Computed values

When rhombohedral InGaAl3As5 (space group No. 160) is calculated with DFT-PBE, the calculated minimum vertical band gap is 0.334 eV.
We ran vdW-DF on tetragonal Ba2SnO4 (space group No. 139) and found that its calculated minimum vertical band gap is 2.233 eV.
We ran DFT-PBE on GaAl2P2Sb (space group P3m1) (on the lattice of GaAl2P2As) (remark: doubtful: the gap is so narrow that the bands may be crossed or inverted) and found that its calculated minimum vertical band gap is 0.100 eV.
When ZrS2 (space group Pca21) (+1.5% uniaxial strain along [100]) is calculated with rev-vdW-DF2, the calculated minimum vertical band gap is 1.113 eV.
When trigonal W2Mo2S3Se5 (space group No. 156) ((0001)-plane biaxial strain: -3%) is calculated with PBE+D3(BJ), the calculated minimum vertical band gap is 1.358 eV.
When NaCl-type CsF is calculated with HSE06@PBE, the calculated minimum vertical band gap is 7.673 eV.
When tetragonal BiAlO3 (space group No. 140) is calculated with HSEsol, the calculated minimum vertical band gap is 2.633 eV.
When Ag5Ti2F13 (space group C2/m) (+1% biaxial strain in the (001) plane) is calculated with DFT-PBEsol, the calculated minimum vertical band gap is 1.785 eV.
When SnSiO4 (space group Cmmm) is calculated with GW (G0W0 from LDA), the calculated minimum vertical band gap is 4.330 eV.
When monoclinic Sc3InAl2N6 (space group No. 5) (under uniaxial strain of -2% in the [001] direction) is calculated with PBE0, the calculated minimum vertical band gap is 3.654 eV.
We ran LDA (VWN) on MoSeTe (space group P-6m2) (+1.5% uniaxial strain along [1-100]) and found that its calculated minimum vertical band gap is 0.650 eV.
We ran hybrid DFT (HSE06) on Al4P2AsSb (space group R3m) and found that its calculated minimum vertical band gap is 1.410 eV.
When rock salt BaO (space group No. 225) (at 1 GPa) is calculated with revTPSS, the calculated minimum vertical band gap is 1.960 eV. As measured, BaO (NaCl type, Fm-3m) at ambient pressure has a smallest direct gap of 3.98 eV (single crystal, 2 K, direct gap at X point).
We ran SCAN on orthorhombic WMo3S8 (space group No. 25) ((010) biaxial strain, ε_∥ = +1.5%, ε_⊥ = 0) and found that its calculated minimum vertical band gap is 1.454 eV.
When trigonal MgZnO2 (space group No. 156) ((10-10)-plane biaxial strain: -1%) is calculated with DFT-PBEsol, the calculated minimum vertical band gap is 1.644 eV. When MgZnO2 (alloy, P63mc) is measured, the band gap is 4.5 eV (film).
When orthorhombic SnGeO4 (space group No. 65) ((001)-plane biaxial strain: -2%) is calculated with GW (G0W0 from PBE), the calculated minimum vertical band gap is 2.947 eV.